{"formula": "LaSF", "sg": "Pnma", "xc": "DFT-r2SCAN", "cell volume per atom [Å3/atom]": 23, "experiment": "LaSF (P4/nmm): volume 19.09 Å³/atom (diffraction)"}
{"formula": "Y₂IrZn₁₆", "sg": "R3m", "xc": "DFT-r2SCAN", "volume-specific absorption cross-section σ_abs/V of a small sphere in H₂O (400–700 nm) [μm²/μm³]": 14, "volume-specific absorption cross-section σ_abs/V of a small sphere in H₂O (700–1350 nm) [μm²/μm³]": 4.2}
{"formula": "Ca₃Ag₄Sn₄", "sg": "Immm", "xc": "DFT-r2SCAN", "volume-specific absorption cross-section σ_abs/V of a small sphere in H₂O (400–700 nm) [μm²/μm³]": 21, "volume-specific absorption cross-section σ_abs/V of a small sphere in H₂O (700–1350 nm) [μm²/μm³]": 5.3}
{"formula": "Fr₂Cu₃ZrF₁₂", "sg": "R3̄m", "xc": "DFT-r2SCAN", "modulus of the Cu atomic spin moment with SO coupling [μB]": 0.75, "net spin magnetisation including spin-orbit coupling [μB per formula unit]": 1.00}
{"formula": "CuIrF₆", "sg": "C2/c", "xc": "r²SCAN+U", "magnetization M [μB/atom]": 0.0}
{"formula": "PZO", "sg": "P2₁/c", "xc": "DFT-r2SCAN", "Pb 6s orbital occupancy per atom": 1.8, "VBM-referenced center of mass of the occupied Pb 6s partial DOS [eV]": -5.45, "Pb 6p orbital occupancy per atom": 1.0, "VBM-referenced center of mass of the occupied Pb 6p partial DOS [eV]": -2.71, "Zr 4d orbital occupancy per atom": 1.7, "VBM-referenced center of mass of the occupied Zr 4d partial DOS [eV]": -3.22}
{"formula": "LaMg₄Ga₃", "sg": "P4/mmm", "xc": "DFT-r2SCAN", "bulk elastic modulus [GPa]": 54}
{"formula": "PdNpI₆", "sg": "C2/m", "xc": "r²SCAN+rVV10", "magnetization M [μB/atom]": 0.0}
{"formula": "Zr₈Co₂Rh", "sg": "C2/m", "xc": "DFT-r2SCAN", "minimum Zr–Co interatomic distance [Å]": 2.38, "minimum Zr–Rh interatomic distance [Å]": 2.75}
{"formula": "C₂₀H₁₂N₆O₂", "sg": "P2₁/c", "xc": "r²SCAN+rVV10 shifted to the HSE06 gap", "static refractive index n(0)": 1.94, "ε_inf": 3.75, "refractive index at 589 nm": 2.08, "long-wavelength birefringence": 0.422, "birefringence (λ = 589 nm)": 0.552, "Abbe number": 6.6}
{"formula": "K₂ReBr₂Cl₄", "sg": "C2/m", "xc": "r²SCAN+rVV10", "largest on-site spin moment (sphere-integrated) [μB]": 1.82}
{"formula": "K₂Mg₃SiAs₄", "sg": "C222", "xc": "r²SCAN+rVV10", "conduction-band effective mass [m_e]": 0.46}
{"formula": "Sb₅Se₅S₂", "sg": "C2/m", "xc": "r²SCAN+rVV10", "reflectivity at 450 nm [%]": 51, "reflectivity at 550 nm [%]": 49, "reflectivity at 633 nm [%]": 49, "reflectivity at 650 nm [%]": 49}
{"formula": "Ba₆Y₂Ti₄O₁₇", "sg": "P6₃/mmc", "xc": "r²SCAN shifted to the HSE06 gap", "direct-transition absorption onset at α = 1 × 10⁴ cm⁻¹ [eV]": 4.63, "computed absorption onset energy minus bandgap [eV]": 0.28, "direct-transition absorption onset at α = 10 × 10⁴ cm⁻¹ [eV]": 5.12, "α_direct at λ = 589 nm [per μm]": 0.00, "ideal solar cell efficiency η (thickness L = 0.5 μm, direct absorption) [%]": 0.0}
{"formula": "C₉H₄MnN₂O₄", "sg": "P2₁/c", "xc": "r²SCAN+rVV10", "band gap pressure coefficient [meV/GPa]": -66.2, "computed band gap volume deformation potential [eV]": 1.60, "computed derivative of the smallest direct gap with respect to ln V [eV]": 1.58, "d ln M/d ln V": 0.02, "B [GPa]": 24.1}
{"formula": "TlCuOsBr₆", "sg": "P312", "xc": "r²SCAN+rVV10", "DOS at EF with SOC [per eV per atom]": 0.50}
{"formula": "CaAu₂Al₅", "sg": "Immm", "xc": "DFT-r2SCAN", "volume-specific absorption cross-section σ_abs/V of a small sphere in H₂O (400–700 nm) [μm²/μm³]": 9.6, "volume-specific absorption cross-section σ_abs/V of a small sphere in H₂O (700–1350 nm) [μm²/μm³]": 4.7}
{"formula": "Ag2Sc2HfS6", "sg": "P-31m", "xc": "DFT-r2SCAN", "conduction-band effective mass [m_e]": 0.65}
{"formula": "Na₂UF₆", "sg": "P3̄", "xc": "r²SCAN+U", "average QTAIM charge of Na [e]": 0.91, "average QTAIM charge of U [e]": 2.90, "average QTAIM charge of F [e]": -0.79}
{"formula": "CuZrVS₄", "sg": "Imma", "xc": "DFT-HSE06", "computed direct gap Eg^dir [eV]": 0.31}
{"formula": "BaNpVO6", "sg": "P312", "xc": "DFT-r2SCAN", "magnetization M [μB/atom]": 0.2}
{"formula": "Sc₈PTe₃S₃", "sg": "R3̄m", "xc": "DFT-r2SCAN", "remark": "metallic, and in good metals electrons carry most of the heat", "bulk modulus divided by modulus of rigidity": 1.58, "longitudinal speed of sound [km s⁻¹]": 5.64, "shear wave velocity [km s⁻¹]": 3.30, "mean sound velocity vm [km s⁻¹]": 3.66, "Debye temperature θD [K]": 389, "minimum lattice thermal conductivity [W/m·K]": 0.87}
{"formula": "Na₂BaHgF₈", "sg": "P2/m", "xc": "DFT-r2SCAN", "conduction-band effective mass [m_e]": 32.00}
{"formula": "RbTaN2", "sg": "I-42d", "xc": "DFT-r2SCAN", "me* in the ab plane [m_e]": 0.60, "conduction-band effective mass along c [m_e]": 0.95}
{"formula": "Ho₂Si₄CN₆", "sg": "P2₁/c", "xc": "r²SCAN shifted to the HSE06 gap", "n (E ∥ b, λ = 589 nm)": 2.26, "principal refractive index at 589 nm (axis nearly normal to the ab plane)": 2.27, "real part of the refractive index at 589 nm with the electric field 4° off the a axis": 2.28}
{"formula": "LiSrYS3", "sg": "C2/m", "xc": "DFT-r2SCAN", "conduction-band effective mass [m_e]": 0.45}
{"formula": "Zr₅Ti₅Ge₆", "sg": "Amm2", "xc": "DFT-r2SCAN", "shear modulus of elasticity [GPa]": 87.1, "Young's modulus of elasticity [GPa]": 215, "Poisson's ratio ν": 0.23, "mass density [g/cc]": 6.60, "B [GPa]": 135, "universal elastic anisotropy index": 0.20}
{"formula": "LaAl₂CmO₆", "sg": "Imm2", "xc": "DFT-r2SCAN", "electron DOS mass mde [m_e]": 2.1, "conduction band effective density of states Nc at 300 K [per cm³]": 7.5e+19, "ΔE to next CB (same spin) [eV]": 0.10, "spin splitting between the conduction band edges [eV]": 0.09, "mh* [m_e]": 1.5, "density of states effective mass of holes [m_e]": 0.91}
{"formula": "hexagonal gadolinium trihydride", "sg": "P3̄c1", "case": "recoil-free γ-ray resonance absorption by gadolinium-155", "xc": "DFT-r2SCAN", "gadolinium isomer shift δIS (rel. to source in SmPd₃ matrix) [mm/s]": 0.52, "e²qQ for Gd [mm/s]": 3.11, "EFG Vzz (Gd) [×10²¹ V/m²]": 7.07, "asymmetry parameter of the electric field gradient at Gd": 0.08}
{"formula": "RbNpSbO₆", "sg": "Imma", "xc": "DFT-r2SCAN", "cell volume per atom [Å3/atom]": 17}
{"formula": "BaMoCl₆", "sg": "R3̄", "xc": "r²SCAN+U+rVV10", "computed direct gap Eg^dir [eV]": 1.27}
{"formula": "Mg₃Rh₂", "sg": "P4/mbm", "xc": "DFT-r2SCAN", "volume-specific absorption cross-section σ_abs/V of a small sphere in H₂O (400–700 nm) [μm²/μm³]": 20, "volume-specific absorption cross-section σ_abs/V of a small sphere in H₂O (700–1350 nm) [μm²/μm³]": 4.7}